Computed values

Task: estimate the PET-OMAD-S+D3(BJ) (machine-learned potential) result for Ag2HgGeSe3Te in Cm (at 1 GPa).
Answer: atomic volume 24.3 A^3/atom

Task: estimate the MACE-MPA-0 (machine-learned potential) result for monoclinic AgAl₂Se₃I in Cm, No. 8.
Answer: atomic volume 28.6 A^3/atom

Task: estimate the DFT (PBEsol) result for Ag7P in Fm-3m.
Answer: atomic volume 16.5 A^3/atom

Q: What does HSE06 hybrid DFT give for tetragonal ZnSiN₂ in I4̄2d, No. 122 (-1% biaxial strain parallel to (110))?
A: The atomic volume is 10.1 A^3/atom.

Task: estimate the HSE06 hybrid DFT result for orthorhombic AuInSb₂ in Pmm2, No. 25 (remark: doubtful: it relaxed to a cell whose proportions differ from the given one's by over 8%).
Answer: atomic volume 24.1 A^3/atom

Q: What does r2SCAN meta-GGA give for monoclinic TaNbV₃ in Cm, No. 8 (under 6 GPa)?
A: The atomic volume is 14.8 A^3/atom.

Task: estimate the HSE06+D3 result for trigonal BiTeF in P3m1, No. 156 (uniaxial strain ε = +0.8% along [112̄0]).
Answer: atomic volume 25.7 A^3/atom

Q: What does r2SCAN meta-GGA give for monoclinic CdCN₂ in C2/m, No. 12?
A: The atomic volume is 13.3 A^3/atom.
Experimentally, CdCN2 (R-3m) has a volume of 13.10 Å³/atom (diffraction).

Q: What does HSE06 hybrid DFT give for trigonal In₂GaP₂Sb in P3m1, No. 156?
A: The atomic volume is 26.8 A^3/atom.

Task: estimate the HISS result for rhombohedral Zr₂BiSb in R3m, No. 160.
Answer: atomic volume 25.2 A^3/atom

Q: What does MS2 give for cubic Cr₃Ge in Pm3̄n, No. 223?
A: The atomic volume is 11.6 A^3/atom.

Q: What does DFT (PBEsol) give for orthorhombic Zr₆Ta₃IrRh₂ in Cmmm, No. 65?
A: The atomic volume is 18.4 A^3/atom.

Task: estimate the PET-MAD-S 1.6 (machine-learned potential) result for orthorhombic In₆P₅N in C222, No. 21.
Answer: atomic volume 23.7 A^3/atom

Q: What does DFT (PBEsol) give for monoclinic Ga₃Al₂As₃P₂ in Cm, No. 8?
A: The atomic volume is 21.7 A^3/atom.

Task: estimate the rVV10 result for trigonal BiSBr in P3m1, No. 156.
Answer: atomic volume 30.3 A^3/atom
Experiment gives BiSBr (Pnma) a volume of 26.00 Å³/atom (diffraction).

Q: What does DFT-LDA give for triclinic Mg₄Cd₂Te₅Se in P1, No. 1?
A: The atomic volume is 31.4 A^3/atom.